Computed values

DFT-r2SCAN predicts that LaAuZn2 [R3m] has a ρ0λ within the basal plane of 10.10 10⁻¹⁶ Ω m² and an out-of-plane (c-axis) ρλ product of 23.52 10⁻¹⁶ Ω m².
TASK gives silicon monophosphide [P-3m1] (under biaxial strain of +1% in the (0001) plane) a computed lowest direct bandgap of 2.373 eV. Experiment gives unstrained SiP (Cmc21) a band gap of 1.71 eV.